DFT results

formula  symmetry  case  experimental value  functional  remark  result
ordered Ge2.5Si0.5N4  #166  biaxially strained by -3% in the (0001) plane  -  DFT (PBE)  doubtful  direction-averaged hole mass mh (harmonic mean) 0.787 m₀; ΔE vs. the undeformed cell 36.77 meV per atom
Mg4S2SeTe  #156  -  -  DFT (PBEsol)  -  effective mass of electrons 0.23 m₀
SnAl2  I4/mmm  on the lattice of GaAl2  -  DFT-LDA  -  DOS within ~0.2 eV of EF 0.419 states/eV per atom
ordered Al2S1.5Se1.5  #10  -  -  r2SCAN+D3(BJ)  -  mass density 3.652 g/cm^3; average nearest-neighbor distance ⟨dNN⟩ 2.399 Å; unit-cell parameter a 6.174 Å; lattice parameter b 3.561 Å; lattice parameter c 9.123 Å; lattice angle β of the conventional cell 90.93 °
stannite Cu2ZnGeS4  #121  -  band gap = 2.25 eV (stannite, 300 K, direct)  HSEsol  -  calculated minimum vertical band gap 1.577 eV
RbCaInP2  #115  -  -  MACE-MPA-0 (machine-learned potential)  -  cell volume per atom 34 Å³/atom
BaTi2HfO6  #155  under an applied pressure of 6 GPa  -  BLYP  -  DOS within ~0.2 eV of EF 0.409 states/eV per atom; spin polarization P close to the Fermi level 38.35 %; highest spin moment of any atom 0.566 μ_B
ordered Sn0.125Si0.375Ge0.5  #215  -  -  DFT (PBEsol)  -  lowest zone-centre optic mode frequency (negative when imaginary) 67.55 cm⁻¹
La2GeBr2  #166  -  -  DFT-LDA  without LO-TO splitting  highest-frequency Γ mode without LO–TO splitting 186 cm⁻¹
CuInNF  #156  -  -  WC  -  E_form -0.5 eV/atom
Al4Te2SeS  P3m1  at 2 GPa  -  HSE06@PBE  -  calculated minimum vertical band gap 1.917 eV
double perovskite La2CrFeO6  R-3  -3% uniaxial strain along [0001], other dimensions held  -  revTPSS  not the ground state  calculated band gap 0.0 eV
TiWCN  #143  -  -  PET-OMat-S (machine-learned potential)  -  second-order elastic constant C44 143.6 GPa
Pb2HfSnO6  #123  -  -  PET-OMAD-S (machine-learned potential)  -  cell volume per atom 14 Å³/atom
ordered Cd0.75Zn0.25S  #215  biaxially strained by +1% in the (001) plane  -  HSE06@PBE  -  calculated band gap 2.3 eV
FeCoPt  #107  -  -  DFT (PBE)  -  E_form -0.1 eV/atom
TiO2  P6222  -  TiO2 (anatase, I41/amd): hole mass = 0.8 m_e (298 K)  r2SCAN meta-GGA  doubtful  direction-averaged hole mass mh (harmonic mean) 1.701 m₀
Li2CO3  #12  -  -  mBJ  -  effective mass of electrons 2.20 m₀
CaF2  Fm-3m  -  volume = 13.59 Å³/atom (298 K, diffraction)  DFT (PBE)  -  cell volume per atom 14 Å³/atom
ScInO3  P63/mmc  -1.5% biaxial strain in the (10-10) plane  -  DFT (PBEsol)  -  ΔE vs. the undeformed cell 4.341 meV per atom; average in-plane stress (tensile positive) -3.460 GPa
Bi2InGaO6  #187  under an applied pressure of 6 GPa  -  mBJ  -  direction-averaged hole mass mh (harmonic mean) 1.516 m₀
In2NSe  #166  -  -  PW91  -  cell volume per atom 19 Å³/atom
Cu2InAlO4  #10  -  -  PW91  -  E_form -1.6 eV/atom
epsilon-ZrH2  -  -  -  r2SCAN meta-GGA  -  DOS within ~0.2 eV of EF 0.196 states/eV per atom; Fermi velocity averaged over the Fermi surface 4.661 10⁵ m/s; G_VRH 27.25 GPa; aggregate Young's modulus Y (VRH) 76.75 GPa; second-order elastic constant C11 232.2 GPa; second-order elastic constant C12 97.04 GPa
AuAg2Sn  #187  -  -  r2SCAN meta-GGA  -  calculated band gap 0.0 eV
LaZn  Pm-3m  -  formation enthalpy = -60 kJ/mol, or -0.311 eV per atom (give or take 0.053, at 298 K, by solution calorimetry in tin)  revPBE  doubtful: it includes the strain energy of another functional's geometry  E_form -0.2 eV/atom
MgCdGa4O8  #216  -  -  GFN1-xTB (tight binding)  -  isotropic aggregate VP 4.900 km/s; polycrystalline shear wave velocity 2.364 km/s; Debye temperature from elastic wave velocities 349.7 K
SbNbC2  -  ultrathin sheet, uniaxially strained in-plane by +2.4%, normal to a shortest lattice vector, remaining dimensions unchanged  -  DFT (PBE)  doubtful  E_vac − E_CBM 5.1 eV
LuScSi2O7  #5  -  -  r2SCAN meta-GGA  -  direction-averaged hole mass mh (harmonic mean) 3.140 m₀
LiAuCl2  #38  -  -  DFT (PBE)  -  calculated band gap 0.0 eV
Mg2GeSiO6  #146  -  -  SevenNet-0+D3(BJ) (machine-learned potential)  -  lowest zone-centre optic mode frequency (negative when imaginary) 230.7 cm⁻¹
Au2In6Sn  #164  -  -  SevenNet-0 (machine-learned potential)  -  cell volume per atom 27 Å³/atom